(0001)-oriented corundum-type indium sesquioxide surface, 7.4 Å film
functional: HSE06@PBE
theoretical energy gap: 2.84 eV
measured: bulk In2O3 (corundum type, R-3c): band gap = 3.0 eV (approximate)

rock-salt AgCl in Fm-3m, (110) surface, 15.4 Å film
functional: PBEsol
theoretical energy gap: 0.83 eV
measured: bulk AgCl (Fm-3m): band gap = 3.25 eV

SiGe7 in P-43m
functional: HSE06
theoretical energy gap: 0.84 eV

(11-20)-oriented trigonal lanthanum yttriate surface in P3m1, No. 156, 3.8 Å film
functional: HSE06@PBE
theoretical energy gap: 4.33 eV

MgSnCS in R3m, (11-20) surface, 5.7 Å film
functional: PBE+D3
theoretical energy gap: 0.15 eV

orthorhombic silver(I) nitrite in Imm2, No. 44
functional: optB86b-vdW
theoretical energy gap: 1.33 eV

InAlS3 in R3c
functional: PBE
theoretical energy gap: 1.61 eV

rhombohedral BiAlO3 in R3c
functional: HSE06@PBE
theoretical energy gap: 4.23 eV